Computed values

## Ta3W2Ge3B (P63/mcm)
DFT-PBE results
net magnetization: 0.0 Bohr magnetons per atom

## Na3MgSbO5 (C2/m)
DFT-r2SCAN results
net magnetization: 0.0 Bohr magnetons per atom

## Sr2FeTaO6 (I4/m)
r2SCAN+U results
net magnetization: 0.0 Bohr magnetons per atom

## KPt2Cd4 (P4/mmm)
DFT-r2SCAN results
net magnetization: 0.0 Bohr magnetons per atom

## Mn3GeO6 (R3)
DFT-PBE results
net magnetization: 0.0 Bohr magnetons per atom

## Na3LaMg6As6 (R-3)
DFT-r2SCAN results
net magnetization: 0.0 Bohr magnetons per atom

## K2Ni2F9 (P3m1)
r2SCAN+U results
net magnetization: 0.2 Bohr magnetons per atom

## vanadium ferrite (Fe2VO4) (Cm)
r2SCAN+U results
remark: the magnetic order is undecided
net magnetization: 0.3 Bohr magnetons per atom
experiment: Fe2VO4 (cubic inverse spinel, Fd-3m): saturation moment per atom = 0.1043 μB (powder, 77 K, magnetometry)